Computed values

MgGa2S3Se (P1) by r²SCANh -> calculated min. direct gap 3.701 eV
rhombohedral bismuth telluride, uniaxial strain ∥ [1-100]: -1.2% by r²SCAN+D3(BJ) -> cell volume per atom 35 Å³/atom [lab value: unstrained Bi2Te3 (R-3m): volume = 33.87 Å³/atom (diffraction)]
ZrPt3S8 (P-3m1) by r2SCAN (remark: doubtful: it includes the strain energy of another functional's geometry) -> E$_{f}$ -0.7 eV/atom
lanthanum oxyselenide (I4/mmm), -1% equibiaxial strain in (001) by HSE06 -> calculated band gap E$_{g}$ 3.5 eV